MS2 predicts that HgGeN2 in P3m1 has a DOS within ~0.4 eV of E_F of 0.143 states/eV per atom. HSE06@PBE predicts that MoWSe4 in C2/m has a calculated energy band gap of 1.23 eV. In experiments on Mo0.5W0.5Se2 (monolayer, P63/mmc), the optical gap is 1.63 eV (monolayer, 12 K, photoluminescence). PBE predicts that a neutral vacant antimony site (next to 3 Se and 3 Te) in a sheet of Sb2SeTe2 (35-atom cell) (remark: doubtful) has a vacuum work function of 5.27 eV. BLYP gives a substitutional aluminum impurity at the zinc site (site 2 of 3) in Zn3Mg2O5 in R3m (1 in 9) (remark: doubtful: it includes the strain energy of another functional's geometry) a substitution energy E_sub of -2.46 eV. PBEsol gives the (001) facet of B1 AlN (14.2 Å film) an ionisation energy of 4.82 eV. As measured, AlN (P63mc) has an ionisation energy of 9.5 eV (air-exposed epitaxial film, unchanged after sputter and anneal, synchrotron ARUPS). PBEsol gives the (010) facet of Al5Cu2Ag2Ni in Cm (4.1 Å film) an average nearest-neighbor distance of 2.479 angstrom, a vertical distance between the film's topmost and bottommost nuclei of 2.811 angstrom and a minimum atomic pair distance r_min of 2.364 angstrom. PW91 predicts that Cu5Ni5La2 in Amm2 has a calculated energy band gap of 0.00 eV. r²SCAN gives the (100) facet of costibite CoSbS in Pmn21 (3.6 Å film) an EA of 4.61 eV.